| crystal | symmetry | system | theory | remark | result | expt. |
|---|---|---|---|---|---|---|
| MgGa2SiO6 | P-6m2, #187 | at 3 GPa | PBEsol | - | calculated smallest direct gap 1.008 eV | - |
| 8H-SiC | - | +2% biaxial strain in the (0001) plane | Tersoff (force field) | - | volume 10.7 Å³ per atom | unstrained SiC (8-layer polytype, P63mc): volume 10.34 Å³/atom (diffraction) |
| TaNb3O8 | Cmmm, #65 | -0.5% uniaxial strain along [001] | PBEsol | - | density of states within about 0.4 eV of the Fermi level 0.444 states/eV per atom; energy relative to the unstrained cell 0.259 meV/atom; uniaxial stress, positive in tension -1.252 GPa | - |
| Ga4S3Se3 | P2/m, #10 | - | r²SCAN+D3(BJ) | - | formation energy -0.62 eV per atom | - |
| Sc2O3 | R-3, #148 | - | PBE | doubtful: it includes the strain energy of another functional's geometry | formation energy -3.45 eV per atom | Sc2O3 (Ia-3): formation enthalpy -455.4 kcal/mol (298 K) |
| Ag2NiGeTe4 | I-42m, #121 | - | PET-OMat-S (machine-learned potential) | without LO-TO splitting | highest zone-center phonon frequency 226 cm⁻¹ | - |
| wurtzite BSb | - | - | PET-OMat-S (machine-learned potential) | - | shear modulus (Hill average) 82.82 GPa; Young's modulus (Hill average) 194.4 GPa; elastic constant C11 217.9 GPa; elastic constant C12 45.41 GPa; elastic constant C13 32.03 GPa; elastic constant C33 239.2 GPa | - |
| Bi2Se2Te | - | isolated sheet, -0.8% biaxial strain in its plane | HSE06@PBE | - | calculated smallest direct gap 1.982 eV | - |
| Co3Ni3Cd2N2 | Pmmm, #47 | +4.5% uniaxial strain along [100], other dimensions held | PBE | - | net magnetic moment 0.40 μB per atom | - |
| TiWC | P3m1, #156 | - | MACE-MPA-0 (machine-learned potential) | - | lowest optical phonon at the zone centre (negative if imaginary) 159.9 cm⁻¹ | - |
| mitrofanovite Pt3Te4 | - | +1.6% biaxial strain in the (0001) plane | PBE+D3(BJ) | - | volume 23.4 Å³ per atom | unstrained Pt3Te4 (R-3m): volume 23.21 Å³/atom (diffraction) |
| Li8S3O | Pm-3m, #221 | +2.25% biaxial strain in the (001) plane | PBEsol | - | volume 13.8 Å³ per atom | - |
| BaSrHfTiO6 | F-43m | - | PBEsol | - | mean electron effective mass 0.61 electron masses | - |
| Pb2SnTiO6 | P4/mmm, #123 | - | PBE+rVV10L | - | volume 13.1 Å³ per atom | - |
| GaAlN2 | P3m1, #156 | - | GW (G0W0 from PBEsol) | - | calculated smallest direct gap 4.320 eV | - |
| TiTaCSi | R3m, #160 | - | SevenNet-l3i5 (machine-learned potential) | - | elastic constant C44 78.53 GPa; Poisson's ratio (Hill average) 0.315; longitudinal speed of sound in a polycrystal 5.516 km/s; transverse speed of sound in a polycrystal 2.867 km/s; elastic Debye temperature 402.6 K | - |
| NbWO4 | Cmmm, #65 | -1.2% biaxial strain in the (001) plane | PET-MAD-S 1.6 (machine-learned potential) | - | volume 11.2 Å³ per atom | - |
| Hf2Zr2N3 | R3m, #160 | +1.6% biaxial strain in the (0001) plane | PBE | - | volume 14.0 Å³ per atom | - |
| wurtzite AlAs | - | - | PBEsol+D3(BJ) | - | energy relative to the zinc blende structure 4.35 meV/atom | - |
| PbPd3Se4 | Pmmm, #47 | on the lattice of PbPd3S4 | PBEsol | - | density of states within about 0.2 eV of the Fermi level 0.300 states/eV per atom | - |
| NiCu | Cmmm, #65 | - | LAK | doubtful: it includes the strain energy of another functional's geometry | formation energy 0.14 eV per atom | - |
| Nb2O5 | Pbam | +0.5% uniaxial strain along [010] | r2SCAN | doubtful: two programs disagree under PBEsol | lattice constant b 12.43 Å | - |
| Cu3Au-type Pt3In | - | - | PBE | - | density of states within about 0.2 eV of the Fermi level 0.748 states/eV per atom; mean Fermi velocity 3.956 10⁵ m/s; shear modulus (Hill average) 68.05 GPa; Young's modulus (Hill average) 183.3 GPa; elastic constant C11 263.6 GPa; elastic constant C12 166.9 GPa | - |
| WNbSi2 | Pmc21, #26 | - | PBE | - | density of states within about 0.2 eV of the Fermi level 0.691 states/eV per atom | - |